r²SCAN run on tetragonal LaMgGeF in P4/nmm finished: r2SCAN gap without SOC = 0.30 eV
r²SCAN run on monoclinic zinc indium gallium oxide (Zn3InGaO6) in Cm finished: r2SCAN gap without SOC = 1.51 eV [expt.: Zn3InGaO6 (amorphous): optical gap 2.95 eV (298 K, nominal target composition, film Zn content differs, Tauc plot)]
r²SCAN run on monoclinic C15H12ClN3O4 in Cc finished: r2SCAN gap without SOC = 2.06 eV
r²SCAN run on tetragonal lutetium disilicate in P4_32_12 finished: r2SCAN gap without SOC = 5.88 eV [expt.: Lu2Si2O7 (C2/m): optical gap 7.15 eV (10 K, exciton peak in synchrotron VUV luminescence excitation)]
r²SCAN run on cubic double perovskite Sr2MgTeO6 in Fm-3m finished: r2SCAN gap without SOC = 3.44 eV
r²SCAN run on Cs2(SH)Cl in P4/nmm finished: r2SCAN gap without SOC = 4.27 eV
r²SCAN run on monoclinic CsNCl in P2_1/c finished: r2SCAN gap without SOC = 4.18 eV
r²SCAN run on monoclinic copper antimony disulphide in Cc finished: r2SCAN gap without SOC = 0.98 eV [expt.: CuSbS2 (Pnma): band gap 1.5 eV (direct, p-type)]
r²SCAN run on trigonal barium hafnium titanium oxide (Ba3Hf2TiO9) in P-3m1 finished: r2SCAN gap without SOC = 3.11 eV
r²SCAN run on triclinic C22H16N2O2 in P-1 finished: r2SCAN gap without SOC = 1.29 eV
r²SCAN run on tetragonal indium orthoarsenate in I4_1/amd finished: r2SCAN gap without SOC = 2.69 eV
r²SCAN run on K2GeSe4 in P21/c finished: r2SCAN gap without SOC = 2.12 eV
r²SCAN run on rhombohedral potassium sodium silver chloride (K4Na3AgCl8) in R-3m finished: r2SCAN gap without SOC = 4.04 eV
r²SCAN run on tetragonal Na4GeS4 in P-42_1c finished: r2SCAN gap without SOC = 2.92 eV
r²SCAN run on rhombohedral diantimony triselenide in R-3c finished: r2SCAN gap without SOC = 0.13 eV [expt.: Sb2Se3 (phase not stated): band gap 1.2 eV (direct, approximate)]
r²SCAN run on Ca3Sn2S7 in Ima2 finished: r2SCAN gap without SOC = 2.49 eV